First-principles data

With GGA-PBEsol, we obtain for a 2D sheet of CdPSe3 (isotropic in-plane strain of +4%) a lowest Γ-point phonon frequency excluding acoustic modes (imaginary reported as negative) of 18.82 cm⁻¹. With r²SCAN, we obtain for B2 RuHf a density of states N(E) averaged over approximately EF ± 0.2 eV of 0.181 states/eV per atom, an avg. Fermi velocity vF of 7.899 10⁵ m/s, a shear modulus (VRH average) of 110.0 GPa, an E_Hill of 281.3 GPa, an elastic stiffness constant C11 of 416.9 GPa and an elastic stiffness constant C12 of 110.0 GPa. Experimentally, GeS (Pnma) has a smallest direct gap of 1.7 eV (single crystal, 20 K, photoreflectance). Calculations on alpha-GeS with rev-vdW-DF2 yield a calculated direct gap Eg,dir of 1.171 eV. With MACE-MPA-0+D3(BJ) (machine-learned potential), we obtain for Bi4AlIn3 in P3m1 (remark: without LO-TO splitting) a top zone-centre optical mode of 243 cm⁻¹. Calculations on MgAg2C2O6 in R-3 (in the unit cell of Na2MgC2O6) with GGA-PBEsol (remark: without LO-TO splitting) yield a top zone-centre optical mode of 1409 cm⁻¹. With rev-vdW-DF2, we obtain for FeMnSe2 in P-4m2 a lattice parameter a of 3.543 Å, a cell length c of 5.767 Å, a density of 6.162 g cm⁻³ and a nearest-neighbor distance averaged over all atoms of 2.373 Å. Experimentally, unstrained CdSe (zincblende, F-43m) has a band gap of 1.7 eV (300 K). Calculations on sphalerite-type CdSe ((111) biaxial strain, ε = +1.5%) with GW (G0W0@PBE) yield a calculated direct gap Eg,dir of 1.130 eV. With mBJ, we obtain for Sr2SnS4 in Ama2 (+2.4% biaxial strain in the (010) plane) an effective mass of electrons of 0.84 mₑ. Calculations on Ta2NbTi2C5 in R3m (-0.75% [0001] uniaxial strain) with r²SCAN yield a density of states N(E) averaged over approximately EF ± 0.2 eV of 0.308 states/eV per atom, a strain energy of 0.976 meV/atom and a uniaxial stress σ (positive in tension) of -3.674 GPa. Calculations on Hf2ZrNbN4 in P2/m (+2.4% biaxial strain in the (001) plane) with SevenNet-0 (machine-learned potential) yield a strain energy of 10.44 meV/atom and an average in-plane stress (σxx + σyy)/2 (tensile > 0) of 5.821 GPa. Calculations on In2PSb in R3m (+2.4% [1-100] uniaxial strain) with GGA-PBE yield a cell volume per atom of 31.7 Å3/atom. Calculations on GaInSb2 in F-43m with SevenNet-0 (machine-learned potential) yield an enthalpy of formation of -0.12 eV/atom. With PET-MAD-S 1.6 (machine-learned potential), we obtain for VTi3Si2Ge2 in Pmmm ((001) biaxial strain, ε = -0.8%) a cell volume per atom of 14.7 Å3/atom. Experiment gives CdCsBr3 (P63/mmc) a shear modulus of 7.7 GPa (G66, approximate). With MACE-MPA-0 (machine-learned potential), we obtain for cubic CdCsBr3 a shear modulus (VRH average) of 11.96 GPa, an E_Hill of 30.67 GPa, an elastic stiffness constant C11 of 42.19 GPa, an elastic stiffness constant C12 of 14.08 GPa, an elastic stiffness constant C44 of 10.74 GPa and a Voigt-Reuss-Hill Poisson ratio ν_VRH of 0.282. With SevenNet-l3i5 (machine-learned potential), we obtain for AlInSe3 in P6_3/mmc a bulk modulus B0 of 59 GPa. With GLLB-SC, we obtain for SnGeSe2 in Pmc2_1 (-1% [100] uniaxial strain) a calculated direct gap Eg,dir of 1.485 eV. With r²SCAN, we obtain for Mg2FeB6 in C2/m a net magnetic moment μ of 0.30 μ_B/atom. Calculations on HfZr2O6 in Immm with MACE-MPA-0 (machine-learned potential) yield an enthalpy of formation of -3.52 eV/atom. Calculations on Al7Te10 in R32 ((10-10) biaxial strain, ε = +1%) with GGA-PBEsol yield a strain energy of 0.855 meV/atom, an average in-plane stress (σxx + σyy)/2 (tensile > 0) of 0.461 GPa and a directionally averaged hole effective mass (harmonic mean) of 3.170 mₑ. Calculations on Y2Sc3AlN6 in C2/m (at 5 GPa) with HSE06+D3(BJ) yield a calculated band gap Eg of 1.17 eV. With PET-OMat-S (machine-learned potential), we obtain for AuCuGe2 in Pmn2_1 a cell volume per atom of 18.2 Å3/atom. In the lab, unstrained Y2Si2O7 (C2/m) shows a volume of 12.92 Å³/atom (280 K, diffraction). With MACE-MPA-0+D3(BJ) (machine-learned potential), we obtain for β-Y2Si2O7 ((100) biaxial strain, ε = +1.6%) a cell volume per atom of 13.5 Å3/atom. With GGA-PBEsol, we obtain for a 2D sheet of In2SeS (+4% in-plane uniaxial strain perpendicular to the shortest lattice vector) a calculated direct gap Eg,dir of 1.571 eV. With BLYP, we obtain for AgNaF2 in P4/mmm (remark: doubtful) a directionally averaged hole effective mass (harmonic mean) of 1.401 mₑ.